First-principles data

According to HISS, NbNiSi3 (space group Cmmm) (-0.8% uniaxial strain along [001]) has a volume of 13.8 Å^3/atom.
At the PBEsol level, tetragonal CdPu3 (space group P4mm, no. 99) shows a volume of 21.4 Å^3/atom.
When C6H4S4 (P21/c) is measured, the volume is 14.38 Å³/atom (290 K, diffraction). At the r2SCAN+D3(BJ) level, alpha-tetrathiafulvalene (C6H4S4) shows a volume of 13.5 Å^3/atom.
At the PBEsol level, monoclinic FeKSe2 (space group C2/c, no. 15) (biaxially strained by -0.75% in the (001) plane) (remark: doubtful: the gap is so narrow that the bands may be inverted) shows a CBM effective mass of 2.04 mₑ.
At the r2SCAN level, cubic SnNiRe (space group F-43m, no. 216) shows a total magnetic moment per atom of 0.97 μB per atom.
According to PBEsol, Ti3Ir (space group Immm) has a lowest q = 0 optical phonon frequency ν_opt (minus sign if imaginary) of 148.2 cm⁻¹.
According to PBEsol, LiAgC2 (space group P-6m2) (-1.5% biaxial strain in the (0001) plane) has a CBM effective mass of 0.29 mₑ.
At the PET-OMAD-S (machine-learned potential) level, monoclinic HfSc5N6 (space group C2/m, no. 12) (-0.5% uniaxial strain parallel to [100]) shows a volume of 11.1 Å^3/atom.
At the PBE+U level, RbK2FeF6 (space group P21/c) shows a maximum spin magnetic moment on a single atom of 4.430 μ_B.
Measurements on Au2U (P-3m1) find a volume of 20.30 Å³/atom (diffraction). At the HSE06 level, orthorhombic Au2U (space group Cmcm, no. 63) (remark: doubtful) shows a volume of 23.0 Å^3/atom.
According to HSE06, orthorhombic Pb4BaTe5 (space group Immm, no. 71) has a density of 7.318 g/cm³, an avg. NN distance rNN of 3.251 Å, a cell parameter a of 4.674 Å, a b lattice parameter of 6.631 Å, a unit cell dimension c of 23.49 Å and a mean Te-site bond distance (CN = 6) of 3.316 Å.
At the r2SCAN level, BaSrCuP2 (space group Cmc21) (-1% biaxial strain in the (001) plane) shows a density of states N(E) averaged over approximately EF ± 0.2 eV of 0.559 states/eV per atom, an energy relative to the unstrained structure of 1.525 meV per atom and a mean in-plane stress (negative in compression) of -0.827 GPa.
According to HISS, Bi3S4 (space group R-3m) has a calculated VBM–CBM gap of 0.00 eV.
At the SCAN+rVV10 level, hexagonal ordered AlBr1.5I1.5 (space group P-6, no. 174) (under 3 GPa pressure) shows a volume of 31.6 Å^3/atom.
According to r2SCAN, Li2CaAg2Sb2 (space group R-3m) has a heat of formation of -0.65 eV per atom.
According to PBEsol, UAu2Sn (space group R-3m) (+0.75% uniaxial strain along [1-100]) has a density of states N(E) averaged over approximately EF ± 0.4 eV of 1.723 states/eV per atom, a maximum spin magnetic moment on a single atom of 2.031 μ_B, an energy relative to the unstrained structure of 0.232 meV per atom and a uniaxial tensile stress (negative in compression) of 0.401 GPa.
According to PET-OMat-S (machine-learned potential), tetragonal Mo4W2Nb (space group I4mm, no. 107) (remark: without LO-TO splitting) has a highest Γ-point phonon frequency of 261 cm⁻¹.
At the SevenNet-0 (machine-learned potential) level, GaTi2C MAX phase (space group P63/mmc, no. 194) (biaxially strained by +1.5% in the (11-20) plane) shows an energy relative to the unstrained structure of 4.748 meV per atom and a mean in-plane stress (negative in compression) of 3.624 GPa.
At the PBEsol level, orthorhombic PdIrCa (space group Imma, no. 74) (using the CaIrNi cell parameters) shows a reflectivity at 589 nm of 65.68 %, a real part of the complex refractive index at 589 nm of 2.519, a k at 589 nm of 4.120, a real part of the complex refractive index at 193 nm of 1.264 and a k at 193 nm of 1.574.
At the PBEsol level, tetragonal VLaO4 (space group I41/a, no. 88) shows an elastic constant C33 of 188.9 GPa, an elastic constant C44 of 50.42 GPa, a Poisson's ratio (Voigt–Reuss–Hill average) of 0.344, a longitudinal sound speed in the polycrystalline material of 6.114 km s⁻¹, a vt (polycrystal) of 2.978 km s⁻¹ and a Debye temperature from elastic constants of 421.4 K.
At the HSE12s level, cubic Zn12Mo (space group Im-3, no. 204) shows a density of states N(E) averaged over approximately EF ± 0.4 eV of 0.247 states/eV per atom.
At the HSE06 level, tetragonal Re4WTi5 (space group P4/mmm, no. 123) (under 4 GPa pressure) shows a volume of 14.8 Å^3/atom.
At the PBEsol level, orthorhombic IrTiSi (space group Pnma, no. 62) (-1% uniaxial strain parallel to [001]) shows a calculated VBM–CBM gap of 0.00 eV.
According to HSE12, hexagonal TiCsI3 (space group P63/mmc, no. 194) has a total magnetic moment per atom of 0.40 μB per atom.